Calculated properties

formula, symmetry, system, observed, theory, remark, V/N [Å3/atom]
Ba1 Pt1 Si1, P213, -, -, DFT-PBE, -, 25.4
Ag3 Au1 I4, P3m1, -1% (0001) biaxial strain, -, PET-OMAD-S+D3(BJ) (machine-learned potential), -, 27.8
ordered InTe0.5S0.5, Ima2, -, -, PET-OMat-S (machine-learned potential), -, 30.7
1T''-NbTe2, -, -0.8% (001) biaxial strain, unstrained NbTe2 (C2/m): volume = 26.20 Å³/atom (diffraction), PBE+D3(BJ), -, 24.4
Al1 O4 Ta1, I41md, -, Al1 O4 Ta1 (C2/m): volume = 11.73 Å³/atom (diffraction), DFT-PBE, -, 10.6
Se2 Ti1, P42/nmc, at 2 GPa, Se2 Ti1 (P-3m1) at ambient pressure: volume = 21.60 Å³/atom (diffraction), MACE-MPA-0 (machine-learned potential), -, 20.2
rock-salt TiN, Fm-3m, -1.5% biaxial strain in the (110) plane, unstrained TiN (Fm-3m): volume = 9.49 Å³/atom (diffraction), MACE-MPA-0 (machine-learned potential), -, 9.3
Al3InAs4, P-43m, -, -, SevenNet-l3i5 (machine-learned potential), -, 25.1
C1 Si1, P63/mmc, -, "C1 Si1 (27-layer polytype, R3m): volume = 10.34 Å³/atom (diffraction)", rev-vdW-DF2, -, 14.6
S2 Ti1, P-3m1, -3% (0001) biaxial strain, unstrained S2 Ti1 (P-3m1): volume = 18.96 Å³/atom (diffraction), GFN1-xTB (tight binding), doubtful: it relaxed to a cell whose proportions differ from the given one's by over 8%, 16.6
Ge4 N4 O1 S1, Cm, -2% axial strain in the [010] direction, -, SevenNet-0 (machine-learned potential), -, 14.8
luzonite Ga3AlAs4, P-43m, at 2 GPa, -, GFN1-xTB (tight binding), -, 22.7